Calculated properties

[r²SCAN] MgSO4 (space group I-4): electric field gradient (EFG) V_zz at magnesium nuclei = 0.26 ×10²¹ V/m², EFG asymmetry (Mg) = 0.00, abs(C_Q) for Mg = 1.26 MHz, highest ν_NQR(Mg) = 0.378 MHz, electric field gradient (EFG) V_zz at sulfur nuclei = -0.28 ×10²¹ V/m², EFG asymmetry (S) = 0.00; vs experimental value: MgSO4 (Cmcm): field gradient asymmetry = 0.91 (for S, by solid-state NMR)
[r²SCAN] CdHg₂ (space group I4/mmm, #139): PDOS(E_F) of mercury 5d orbitals per eV per atom of Hg = 0.008, PDOS(E_F) of cadmium 4d orbitals per eV per atom of Cd = 0.002
[r²SCAN] LaYMg (space group I4mm): ΔH_f = -0.06 eV per atom
[r2SCAN+rVV10] Sr2U(SeH)Se4 (space group Cmc21): minimum hydrogen–selenium bond distance d_min = 1.48 Å, minimum uranium–selenium bond distance d_min = 2.58 Å, minimum strontium–selenium bond distance d_min = 3.09 Å
[r²SCAN] InCu₅Eu (space group R3̄m, #166): Fermi-level density of states = 0.45 per eV per atom
[r²SCAN] PtRhGe₄ (space group C2/c, #15): real relative permittivity (n² − k²) at 633 nm = 6.1, imaginary part of the dielectric function at 633 nm = 23
[r²SCAN] Al₄Pt₃Sr₂Si (space group P4̄m2, #115): imaginary part of the dielectric constant due to interband transitions at 3 eV = 5.6, imaginary part of the dielectric constant due to interband transitions at 5 eV = 6.0
[r²SCAN] RuMgNd₄ (space group F4̄3m, #216): mean net atomic charge of Nd from Bader analysis = 0.69 e, mean net atomic charge of Mg from Bader analysis = -0.65 e, mean net atomic charge of Ru from Bader analysis = -2.09 e
[r²SCAN] Zr₂HfMg₃N₆ (space group C2/m, #12): electron effective mass along b = 0.36 m_e, m_e* at 12° from the ab-plane normal = 0.38 m_e, electron effective mass along a direction 12° from [100] = 0.43 m_e
[r²SCAN] AuAg₄Mg₅ (space group P4/mmm, #123): ħω_p = 7.95 eV, RMS Fermi velocity = 12.7 ×10⁵ m/s, ρ·λ = 10.2 ×10⁻¹⁶ Ω m², smallest principal plasma frequency = 7.85 eV, Drude plasma energy (maximum over directions) = 8.01 eV, resistivity–mean free path product along the best axis = 9.83 ×10⁻¹⁶ Ω m²
[r2SCAN+rVV10] PaRb₂I₄Cl₂ (space group C2/m, #12): theoretical E_g (direct) = 1.11 eV, theoretical band gap with SOC = 0.92 eV
[r²SCAN] Cu₂SF (space group Imma, #74): daylight transmission at 10 nm thickness = 77 %, spectral width of the hyperbolic regime = 0.00 eV, mean interband ε″ (800–2500 nm) = 11